{"formula": "PbZn2S3 (lead zinc sulfide)", "sg": "Pmn21", "xc": "r2SCAN+rVV10", "density [g/cm³]": 5.37, "energy above competing phases [meV/atom]": 58, "cohesive energy [eV/atom]": 3.43}
{"formula": "BiHF6", "sg": "P-1", "case": "element: Bi", "xc": "r2SCAN+rVV10 with spin-orbit coupling", "field gradient Vzz at Bi [10²¹ V/m²]": 68.02, "asymmetry η of the gradient at Bi": 0.12, "quadrupole coupling of ²⁰⁹Bi [MHz]": 694, "frequency of ²⁰⁹Bi's highest NQR line [MHz]": 115.5}
{"formula": "KBF4", "sg": "I-42m", "xc": "DFT (PBEsol)", "density [g/cm³]": 2.22, "measured": "KBF4 (Pnma): density 2.559 g/cm³ (293 K)"}
{"formula": "2M-WS2", "xc": "r2SCAN+rVV10", "volume [Å³ per atom]": 18.3, "measured": "WS2 (R3m): volume 17.74 Å³/atom (diffraction)"}
{"formula": "PtB (platinum boride)", "sg": "P-3m1", "xc": "DFT (PBEsol)", "logarithmic mean energy of the phonons that couple [meV]": 12.3, "product of λ and the phonons' mean square energy [meV²]": 117}
{"formula": "GaAgGeSe4", "sg": "I-4", "xc": "DFT (r2SCAN)", "energy of formation [eV per atom]": -0.42}
{"formula": "wurtzite InN", "sg": "P63mc", "xc": "r2SCAN+rVV10", "density [g/cm³]": 6.92, "energy above competing phases [meV/atom]": -127, "cohesive energy [eV/atom]": 3.87, "measured": "density 6810 kg/m³ (wurtzite, 300 K), cohesive energy 3.86 eV per atom (heats of formation)"}
{"formula": "Li2CN2", "sg": "I4/mmm", "xc": "DFT (r2SCAN)", "electronic permittivity": 2.63, "lowest optical vibration at Γ [cm⁻¹]": 290, "highest vibration at Γ, with the longitudinal shift [cm⁻¹]": 2215}
{"formula": "Tc5ZnGa3Si6 (technetium zinc gallium silicide)", "sg": "C2", "case": "gap: G0W0, wavelength: 589, thickness: 500", "xc": "DFT (r2SCAN)", "theoretical Kane energy of the transition across the least direct gap [eV]": 0.20}
{"formula": "Nb3Re intermetallic", "sg": "Fm-3m", "xc": "DFT (PBEsol)", "energy of formation [eV per atom]": -0.20}
{"formula": "CsSc5Te8", "sg": "C2/m", "case": "no spin", "xc": "r2SCAN+rVV10", "density [g/cm³]": 5.16, "cohesive energy [eV/atom]": 4.48}
{"formula": "KNa3BaP2 (potassium sodium barium phosphide)", "sg": "R3m", "xc": "hybrid DFT (HSE06)", "theoretical least direct gap [eV]": 1.52}
{"formula": "ZrOSe", "sg": "P213", "xc": "r2SCAN+rVV10", "net moment [μB per atom]": 0.00}
{"formula": "filled β-cristobalite-type TaCsN2", "xc": "hybrid DFT (HSE06)", "energy of formation [eV per atom]": -0.95}
{"formula": "LiAlH4 (lithium aluminum hydride)", "sg": "I-4", "xc": "r2SCAN, static, by perturbation theory", "powder-averaged static d [pm/V]": 0.58, "largest static d for like polarisations [pm/V]": 0.79}
{"formula": "ReBO4", "sg": "I41/amd", "xc": "DFT (r2SCAN)", "net moment [μB per atom]": 0.00}